spinel CoGa2O4 | HSE06 | theoretical band gap: 3.6 eV; vs lab value: optical gap = 3.55 eV (single crystal, melt-grown bulk, ellipsometry)
gamma-Ca2GeO4 | HSE06 | theoretical band gap: 5.4 eV
rhombohedral SrBiO3 (R3, rhombohedral) | HSE06 | theoretical band gap: 2.9 eV
orthorhombic SrBi2Nb2O9 (Cmc2_1, orthorhombic) | DD-r²SCANH with spin-orbit coupling | theoretical band gap: 4.1 eV; vs lab value: band gap = 3.43 eV (orthorhombic)
orthorhombic Bi2TiO5 (Cmc2_1, orthorhombic) | HSE06 | theoretical band gap: 3.9 eV
CrN2 (P63/mmc) | HSE06 | theoretical band gap: 0.7 eV
orthorhombic RbMgSbO4·6H2O (Pmn2_1, orthorhombic) | an optimally tuned hybrid with spin-orbit coupling | theoretical band gap: 7.1 eV
Ho2O2(SO4) (C2/c) | r²SCAN+rVV10 (remark: 4f levels left out) | theoretical band gap: 6.1 eV
FeCo4Ni8 (I4/m) | r2SCAN | theoretical band gap: 0.0 eV
Th2S3-type Ti2O3 (Pnma, orthorhombic) | DD-r²SCANH | theoretical band gap: 0.6 eV; vs lab value: Ti2O3 (α, R-3c): band gap = 0.1 eV (approximate value)
zavaritskite (BiOF) | HSE06 | theoretical band gap: 4.5 eV; vs lab value: band gap = 3.6 eV (direct)
monoclinic PbGeS3 (P2_1/c, monoclinic) | HSE06 | theoretical band gap: 2.7 eV; vs lab value: band gap = 2.4 eV (monoclinic)
rhombohedral Ca2PF (R-3m, rhombohedral) | HSE06 | theoretical band gap: 2.0 eV
alpha-SrSiO3 (C2/c, monoclinic) | DD-r²SCANH with spin-orbit coupling | theoretical band gap: 8.6 eV
tetragonal Ba3Sn2 (P4_32_12, tetragonal) | r2SCAN | theoretical band gap: 0.6 eV
Ba3W2O9 (R-3c) | HSE06 | theoretical band gap: 5.1 eV
orthorhombic BiTiNbO6 (Pna2_1, orthorhombic) | DD-r²SCANH with spin-orbit coupling | theoretical band gap: 3.8 eV
Bi2Al4O9 (Pbam) | HSE06 | theoretical band gap: 4.0 eV
rhombohedral Cd3In2S6 (R3, rhombohedral) | DD-r²SCANH with spin-orbit coupling | theoretical band gap: 2.8 eV
monoclinic Cs4RuO5 (C2, monoclinic) | r2SCAN | theoretical band gap: 1.3 eV
orthorhombic Mg4Se3S (Pmm2, orthorhombic) | DD-r²SCANH with spin-orbit coupling | theoretical band gap: 4.6 eV
Ag2Cu2O3 (I41/amd) | r²SCAN+U | theoretical band gap: 1.2 eV; vs lab value: Ag2Cu2O3 (I41/amd): optical gap = 2.2 eV (direct, RF sputtered film)
MnTa2O6 (P42/mnm) | r2SCAN | theoretical band gap: 1.7 eV
cubic Na4Si23 (Pm-3n, cubic) | r2SCAN | theoretical band gap: 0.0 eV; vs lab value: band gap = 0 eV (type-I clathrate, metallic, no gap)